Calculated properties

CsFe2SiAs (I4mm), spins antiparallel between neighbouring (001) planes by PBEsol => density of states N(E) averaged over approximately EF ± 0.4 eV 0.799 states/eV per atom, max. atomic spin moment ms 1.350 μB, total energy with respect to the ferromagnetically initialised solution -3.39 meV per Fe atom
In2AlP2Sb (Imm2), +1% [001] uniaxial strain by r2SCAN => effective mass of electrons 0.09 m₀
ZnIn2O4, 2D form by PBE => density of states N(E) averaged over approximately EF ± 0.2 eV 0.182 states/eV per atom
Ti2VCN2 (C2/m) by PBEsol => V/N 9 Å³/atom
Fe3CoB4 (Pm), +2% uniaxial strain along [001], other dimensions held by PBE => density of states N(E) averaged over approximately EF ± 0.2 eV 0.685 states/eV per atom, spin polarization ratio near the Fermi energy -68.13 %, max. atomic spin moment ms 1.373 μB, E(ε) − E(0) 3.470 meV per atom, axial stress under uniaxial loading (tensile positive) 7.055 GPa
ordered Ta0.2Nb0.8P (P-6m2) by r2SCAN => calculated density 7.365 g/cm³, ⟨dNN⟩ 2.540 Å, unit-cell parameter a 3.330 Å, unit cell dimension c 16.60 Å, mean distance between the phosphorus site and the 6 closest atoms 2.541 Å
B2 TiCu (Pm-3m), started as CsCl type by SevenNet-0 (machine-learned potential) => V/N 15 Å³/atom; vs observed: TiCu (P4/mmm): volume = 14.08 Å³/atom (diffraction)
tetragonal LaOCl (P4/nmm), +1.5% biaxial strain in the (100) plane by PET-OMAD-S (machine-learned potential) => V/N 20 Å³/atom; vs observed: unstrained LaOCl (P4/nmm): volume = 19.46 Å³/atom (diffraction)
Mo2S3Se (Cm) by HSE06@PBE => theoretical minimum direct energy gap 1.890 eV
MoSiC2 (P3m1), ε_biax = +1.5% in the (11-20) plane by PBEsol => unit-cell parameter a 3.125 Å, unit cell dimension c 16.71 Å, calculated density 5.290 g/cm³, ⟨dNN⟩ 1.927 Å, shortest Si–neighbor distance in the first coordination shell 1.886 Å, maximum first-shell bond length around silicon 1.959 Å
YTaO4 (P-4m2), at 3 GPa by HSE06@PBE => theoretical minimum direct energy gap 4.793 eV; vs observed: YTaO4 (C2/c) at ambient pressure: band gap = 5.0 eV (transmittance)
NbWO4 (Cmmm) by PBE => V/N 12 Å³/atom
Ti2CrN3 (Immm), ε_biax = +0.8% in the (001) plane by PBEsol => V/N 9 Å³/atom
La2ScAlO6 (P4/mmm), under 5 GPa pressure by HSE03 => theoretical band-gap energy 4.1 eV
Sr4ZrTi3O12 (Pmmm), +0.5% biaxial strain in the (010) plane by rigid-ion Morse (force field) => E(ε) − E(0) 0.683 meV per atom, ⟨σ∥⟩ (tension positive) 1.713 GPa
ordered W0.5Mo0.5Ge0.75Si1.25 (Pm), +3% [010] uniaxial strain by LDA (remark: doubtful: the average over energy may be far from the value at the Fermi level itself, and can even change the other way) => density of states N(E) averaged over approximately EF ± 0.4 eV 0.171 states/eV per atom